Computed values

formula  space group  method  result  observed
o-MnLuO3  -  r2SCAN meta-GGA  unit cell dimension a 5.762 Å; length of lattice vector b 7.310 Å; c-axis length 5.194 Å  a = 5.789, b = 7.297, c = 5.199 Å (298 K, neutron powder diffraction, on the paper's own axes)
ordered Mg0.75Hg0.25Se  P-43m  PBEsol+D3  mean atomic volume 26.0 Å^3/atom  -